ordered Ga$_{0.5}$Al$_{0.5}$O (R$\bar{3}$m), +1.2% uniaxial strain along [1-100] by DFT (r2SCAN) (remark: without LO-TO splitting) → highest phonon wavenumber at q = 0 (without LO–TO splitting) 722 cm⁻¹
ordered Si$_{0.5}$Ge$_{0.5}$ (P$\bar{4}$m2) by DFT (r2SCAN) (remark: without LO-TO splitting) → highest phonon wavenumber at q = 0 (without LO–TO splitting) 479 cm⁻¹; vs observed: Si0.5Ge0.5 (diamond-type random alloy, Fd-3m): highest zone-centre phonon = 490 cm⁻¹ (film, 300 K, Raman scattering)
AlZrSc (I4mm) by DFT (r2SCAN) → second-order elastic constant C$_{13}$ 82.33 GPa, second-order elastic constant C$_{33}$ 101.8 GPa, second-order elastic constant C$_{44}$ 95.61 GPa, Voigt-Reuss-Hill Poisson ratio ν$_{VRH}$ 0.287, longitudinal sound velocity v$_{l}$ (polycrystalline) 5.809 km/s, polycrystalline shear wave velocity 3.172 km/s
Cu$_{2}$HfSc (I4/mmm) by vdW-DF3-opt2 → cell volume per atom 16.5 Å3/atom
BeK$_{2}$Cs$_{2}$Sb$_{2}$ (R$\bar{3}$m) by DFT (PBEsol) → lowest Γ-point phonon frequency excluding acoustic modes (imaginary reported as negative) 21.08 cm⁻¹
Ag$_{2}$Au$_{4}$YLa$_{5}$ (I4mm) by optB86b-vdW (remark: doubtful: it includes the strain energy of another functional's geometry) → ΔH$_{f}$ -0.64 eV atom⁻¹
MnO (P6$_{3}$mc), on the lattice of CdO by TPSS → magnetization M 2.50 Bohr magnetons per atom
AlSiS (R$\bar{3}$m), +1.5% biaxial strain in the (0001) plane by r2SCAN+D3(BJ) → cell length a 3.744 angstrom, c 32.11 angstrom, mass density 2.227 g/cm^3, mean nearest-neighbour distance 2.339 angstrom, minimum first-shell distance around Al 2.351 angstrom, maximum first-shell Al–neighbour separation r$_{max}$ 2.419 angstrom
Bi$_{2}$SmO$_{4}$Cl (P4/mmm) by PBEsol+D3(BJ)+U (remark: doubtful: the cell isn't fully relaxed) → magnetization M 0.62 Bohr magnetons per atom
NiCuN (P4/nmm), at 12 GPa by DFT (PBEsol) → lowest Γ-point phonon frequency excluding acoustic modes (imaginary reported as negative) 120.8 cm⁻¹
GeSiCSn (Cc), at 2.5 GPa by hybrid DFT (HSE06) → maximum first-shell Si–neighbour separation r$_{max}$ 1.910 angstrom, volumetric strain -2.107 %
Ga$_{2}$AgPt$_{2}$ (P$\bar{3}$m1) by hybrid DFT (HSE06) → near-Fermi-level density of states (DOS, window half-width ≈ 0.2 eV) 0.291 states/eV per atom
ordered Ge$_{0.125}$Si$_{0.875}$ (P$\bar{4}$m2), -4.5% uniaxial strain along [001] by HSEsol → computed bandgap energy 0.35 eV
Mo$_{2}$W (P4/mmm), on the lattice of TaMo2 by hybrid DFT (HSE06) → computed bandgap energy 0.00 eV
α-Al$_{4}$SiC$_{4}$, -0.75% biaxial strain in the (0001) plane by hybrid DFT (HSE06) → strain perpendicular to the (0001) plane 0.208 %
TaTlSr$_{2}$O$_{6}$ (Fm$\bar{3}$m) by LAK → cell volume per atom 14.7 Å3/atom
HfSi$_{5}$C$_{6}$ (R3), +3% biaxial strain in the (0001) plane, other dimensions held by rMS-RPBEl → strain-induced change in total energy 31.78 meV per atom, average in-plane normal stress (+ tensile, − compressive) 14.21 GPa
Pb$_{3}$Ca$_{2}$BaS$_{6}$ (C2/m) by MS0 (remark: doubtful: it includes the strain energy of another functional's geometry) → ΔH$_{f}$ -1.39 eV atom⁻¹
AgLiTi$_{4}$ (P4/mmm) by MACE-MPA-0 (machine-learned potential) → isotropic shear modulus μ (Hill approximation) 24.58 GPa, VRH-averaged elastic modulus E 65.84 GPa, second-order elastic constant C$_{11}$ 167.0 GPa, second-order elastic constant C$_{12}$ 20.81 GPa, second-order elastic constant C$_{13}$ 49.51 GPa, second-order elastic constant C$_{33}$ 72.55 GPa
Ba$_{2}$Zn$_{2}$GePb (Amm2) by hybrid DFT (HSE06) → cell volume per atom 30.7 Å3/atom
CaLuS2 (P4/mmm) by DFT (r2SCAN) → electrical resistivity at 300 K 19.6 micro-ohm cm
KCd2InSe2S2 (Fmm2) by hybrid DFT (HSE06) → computed bandgap energy 1.89 eV
NbRuMo (P3m1) by DFT (PBEsol) → lowest Γ-point phonon frequency excluding acoustic modes (imaginary reported as negative) 133.8 cm⁻¹
ZrCd (P4/nmm) by hybrid DFT (HSE06) → near-Fermi-level density of states (DOS, window half-width ≈ 0.2 eV) 0.627 states/eV per atom, mean Fermi speed 4.066 10⁵ m/s